Computed values

Calculations on Sn3Ge3N8 in P-6 (-1% uniaxial strain along [1-100]) with PBEsol yield a theoretical smallest direct gap of 0.772 eV.
Calculations on germanium oxide in #9 (+1.5% biaxial strain in the (001) plane) with HSE06@PBE yield a theoretical smallest direct gap of 5.145 eV. Measurements on unstrained GeO2 (rutile, P42/mnm) find a band gap of 4.68 eV (10 K, optical absorption).
With PW91, we obtain for GeSc2SeTe3 in #44 (+1.5% uniaxial strain along [001]) a theoretical smallest direct gap of 0.294 eV.
With HSE06@PBE, we obtain for wurtzite CdS in P63mc (+2% biaxial strain in the (10-10) plane, other dimensions held) a theoretical smallest direct gap of 1.966 eV. As measured, unstrained CdS (wurtzite, P63mc) has a band gap of 2.42 eV (at Γ).
With revPBE+D3(BJ), we obtain for AlGaO3 in #8 a theoretical smallest direct gap of 3.143 eV. In the lab, AlGaO3 (alloy, R-3c) shows a band gap of 6.45 eV (film, XPS energy-loss onset).
With mBJ, we obtain for Ge3O8Ti in #12 a theoretical smallest direct gap of 3.342 eV.
With GFN1-xTB (tight binding), we obtain for a freestanding sheet of Mo3S5Se a theoretical smallest direct gap of 1.403 eV.
Calculations on K6OBr4 in R-3c with HSE06+D3(BJ) yield a theoretical smallest direct gap of 2.851 eV.
Calculations on 3R-silver gallate with PBEsol yield a theoretical smallest direct gap of 1.840 eV. As measured, AgGaO2 (Pna21) has a band gap of 2.19 eV (powder).
With HSE06@PBE, we obtain for tetragonal lithium indate (+3.6% biaxial strain in the (001) plane) a theoretical smallest direct gap of 3.818 eV.
Calculations on NaAgBr2 in P4/mmm with LDA yield a theoretical smallest direct gap of 2.358 eV.
With HSE06@PBE, we obtain for GeO8Si3 in #65 (+1% biaxial strain in the (001) plane) a theoretical smallest direct gap of 5.798 eV.
With SCAN, we obtain for AlBN4Sc2 in #6 a theoretical smallest direct gap of 0.749 eV.
With vdW-DF-cx, we obtain for boron nitride in #42 a theoretical smallest direct gap of 4.379 eV. Experimentally, BN (hexagonal (h-BN), P63/mmc) has a smallest direct gap of 6.45 eV (film, doped, 300 K, photocurrent excitation spectroscopy).
With HSE06, we obtain for AlInN10Sc8 in #10 (+4.5% biaxial strain in the (001) plane, other dimensions held) (remark: doubtful: the step to a band edge, which was taken from another method's bands, may not hold here) a theoretical smallest direct gap of 1.380 eV.
With r2SCAN, we obtain for CO4Si in #4 (+2.4% biaxial strain in the (010) plane) a theoretical smallest direct gap of 7.131 eV.
Calculations on 1T-HfS2 in P-3m1 (+1.6% biaxial strain in the (0001) plane) with PBEsol yield a theoretical smallest direct gap of 1.661 eV.
Calculations on perovskite potassium tantalum oxide (+1% biaxial strain in the (001) plane) with PBE0 yield a theoretical smallest direct gap of 4.756 eV. As measured, unstrained KTaO3 (Pm-3m) has a smallest direct gap of 4.35 eV (single crystal, spectroscopic ellipsometry).
Calculations on Cd2Mg2SeTe3 in #38 (+2% uniaxial strain along [001]) with HSE06 yield a theoretical smallest direct gap of 1.897 eV.
With HSE06@PBE, we obtain for NaLiClI in R3m (at 0.5 GPa) a theoretical smallest direct gap of 4.191 eV.
With LDA (VWN), we obtain for α-titanium nitride bromide in #59 (-3% uniaxial strain along [001]) a theoretical smallest direct gap of 0.473 eV.
Calculations on kyanite (Al2O5Si) (-1.5% uniaxial strain along [001]) with r2SCAN yield a theoretical smallest direct gap of 6.829 eV. Experimentally, unstrained Al2O5Si (kyanite, P-1) has a band gap of 9.4 eV (300 K, normal-incidence specular reflectance).
With r2SCANh, we obtain for rock-salt scandium mononitride in #225 (remark: doubtful: the step to a band edge, which was taken from another method's bands, may not hold here) a theoretical smallest direct gap of 1.980 eV. As measured, it has a smallest direct gap of 2.1 eV (rock-salt).
With PBEsol, we obtain for zinc-blende gallium(III) phosphide in #216 a theoretical smallest direct gap of 1.512 eV. In experiments on it, the smallest direct gap is 2.77 eV (298 K, spectroscopic ellipsometry).
Calculations on monoclinic tungstic oxide in #14 with PBEsol yield a theoretical smallest direct gap of 1.070 eV. Experiment gives it a smallest direct gap of 3.5 eV (direct optical gap, photoelectrochemical).
Calculations on AlGaIn2N4 in #6 (+1.8% shear strain between [001] and [010]) with HSE06@PBE yield a theoretical smallest direct gap of 1.826 eV.
With HSE06@PBE, we obtain for F4GaLi in #166 (on the lattice of LiInF4) a theoretical smallest direct gap of 6.150 eV.
Calculations on AlIn3N4 in #6 with HSE06 yield a theoretical smallest direct gap of 1.447 eV.
Calculations on a freestanding sheet of AsSSbTe2 with PBEsol yield a theoretical smallest direct gap of 0.754 eV.
With rev-vdW-DF2, we obtain for hexagonal GaInO3 in #194 (+1% biaxial strain in the (0001) plane) a theoretical smallest direct gap of 1.656 eV. Experimentally, unstrained GaInO3 (β-Ga2O3 type, C2/m) has a band gap of 3.3 eV (approximate).
Calculations on Mg4SnSiO8 in I-4 with PBEsol yield a theoretical smallest direct gap of 2.831 eV.
Calculations on Cd2S2SeZn in #44 (-3.6% uniaxial strain along [010]) with GLLB-SC yield a theoretical smallest direct gap of 2.189 eV.